crystal & theory & volume per atom [Å³/atom] & observed \\
\hline
germanium & DFT (LDA) & 21.8 & volume = 22.64 Å³/atom (298 K, diffraction) \\